Calculated properties

* tetragonal WVO4 (P-421m): r2SCAN meta-GGA atomic volume 10 Å3/atom
* trigonal TaNbN (P-3m1): GGA-PBEsol atomic volume 13 Å3/atom
* rhombohedral Ti2Cr2C3 (R-3m): GGA-PBEsol atomic volume 10 Å3/atom
* cubic ordered PbSi0.5Ge0.5O3 (Fm-3m): MACE-MPA-0 (machine-learned potential) atomic volume 11 Å3/atom
* Mn3Al3SiGe2 (Fmm2): TM atomic volume 12 Å3/atom
* Mg5Ni (P4/mmm): EAM (force field) (remark: doubtful: it relaxed to a cell whose proportions differ from the given one's by over 8%) atomic volume 21 Å3/atom
* Au2ZnAt4 (I-42m): PET-MAD-S 1.6 (machine-learned potential) atomic volume 39 Å3/atom
* tetragonal NaZn2GaO4 (I-42m): DFT-LDA atomic volume 12 Å3/atom
* orthorhombic SrScAgSeTe2 (Cmcm): HSE06 hybrid DFT atomic volume 27 Å3/atom
* orthorhombic ZnTa2O6 (Imm2): HSE06 hybrid DFT atomic volume 12 Å3/atom; vs observed: ZnTa2O6 (Pbcn): volume 11.32 Å³/atom (diffraction)
* tetragonal ordered Sr0.5Ca0.5Mg4Ge3 (I4/mmm): TM (remark: doubtful: the cell isn't fully relaxed) atomic volume 22 Å3/atom
* orthorhombic ordered Mo0.5W0.5Se3 (Amm2): BEEF-vdW atomic volume 27 Å3/atom
* Ta3Te2 (I4/mmm): rVV10 atomic volume 23 Å3/atom
* orthorhombic ordered Sn0.5Si1.5GeC (Fmm2): r2SCAN meta-GGA atomic volume 16 Å3/atom
* cubic Ta3VMn4Co8 (Pm-3m): MACE-MPA-0 (machine-learned potential) atomic volume 13 Å3/atom
* triclinic ordered AuInTe0.75Se1.25 (P1): GAM atomic volume 35 Å3/atom
* triclinic Zr4Co3RuSi4 (P-1): SevenNet-l3i5 (machine-learned potential) atomic volume 15 Å3/atom
* monoclinic Ba3Sr3Ir3Al2Ga (Cm): r2SCAN meta-GGA atomic volume 35 Å3/atom
* In4TaNb3O16 (C2): r2SCAN meta-GGA atomic volume 12 Å3/atom
* ZrNH (P4/nmm): r2SCAN meta-GGA atomic volume 12 Å3/atom
* SrAgBi (P4/nmm): PET-OMAD-S (machine-learned potential) atomic volume 29 Å3/atom; vs observed: SrAgBi (P63/mmc): volume 29.10 Å³/atom (diffraction)
* trigonal La6SbAs2Br6 (P-31m): r2SCAN+D3(BJ) atomic volume 33 Å3/atom
* V4Ru4Ir5 (I4/m): PET-MAD-S 1.6 (machine-learned potential) atomic volume 14 Å3/atom
* monoclinic Ga2AlB2As5 (Cm): GGA-PBEsol atomic volume 19 Å3/atom